First-principles data

Formula  Space group  System  Method  Remark  Result  experiment
CoAgCu2  C2/m  +3% biaxial strain in the (001) plane  DFT (PBE)  -  lattice parameter a 8.926 angstrom; lattice constant b 2.705 angstrom; c 4.603 angstrom; density ρ 8.981 g/cm3; mean nearest-neighbour distance 2.595 angstrom; minimum distance from Co to its nearest neighbors 2.586 angstrom  -
CuSn5O6 (copper tin oxide)  P4mm, tetragonal  biaxially strained by +2.4% in the (001) plane  rev-vdW-DF2  -  N(E) within ~0.4 eV of EF 0.160 states/eV per atom; total energy per atom referenced to zero strain 10.36 meV per atom; mean biaxial stress (tension positive) 3.997 GPa  -
Nb4CN3  Amm2, orthorhombic  atomic ordering with Amm2 symmetry  MACE-MPA-0 (machine-learned potential)  -  E − E(Cmm2 ordering) 2.382 meV per atom  -
dipotassium hexafluorotitanate  P-3m1, trigonal  -  r2SCAN meta-GGA  -  density ρ 3.090 g/cm3; mean nearest-neighbour distance 2.077 angstrom; lattice parameter a 5.699 angstrom; c 4.586 angstrom; mean distance between the potassium site and the 12 closest atoms 2.871 angstrom  density = 3.012 g/cm³ (relative density), a = 5.71, c = 4.65 Å (trigonal)
WMoS2Se2  P-6m2  -3% biaxial strain in the (0001) plane  GFN1-xTB (tight binding)  -  computed energy band gap 1.27 eV  WMoS2Se2 (alloy, P63/mmc): optical gap = 1.74 eV (nanostructure, UV-Vis absorbance)
B2 MgRh  -  -  AM05  -  V/N 14.7 Å3/atom  volume = 14.88 Å³/atom (diffraction)
Ga3N2As  P3m1  +0.5% biaxial strain in the (0001) plane  DFT-LDA  -  N(E) within ~0.2 eV of EF 0.106 states/eV per atom  -
ZnMn2Se4  Fd-3m  -  r2SCAN meta-GGA  -  N(E) within ~0.4 eV of EF 0.344 states/eV per atom; spin polarisation of the electronic states near the Fermi level 98.78 %; maximum local spin moment 3.917 μ_B  -
RuIr  Pm-3m  on the lattice of RuAl  SevenNet-l3i5 (machine-learned potential)  -  C11 309.4 GPa; C12 374.8 GPa; C44 229.2 GPa  -
Bi2TeSe  P3m1, trigonal  -  GFN1-xTB (tight binding)  -  softest optical mode frequency at q = 0 (negative if unstable) 11.67 1/cm  -
HfTiS4 (hafnium titanium sulfide)  P-3m1, trigonal  biaxially strained by -1% in the (0001) plane  PBE+D3(BJ)  without LO-TO splitting  top zone-centre optical mode 367 1/cm  -
LiSnSb (lithium tin antimonide)  Cmc21, orthorhombic  cell parameters taken from LiZnSb  DFT (PBEsol)  -  mean nearest-neighbour distance 2.695 angstrom; mean distance between the tin site and the 7 closest atoms 2.830 angstrom  -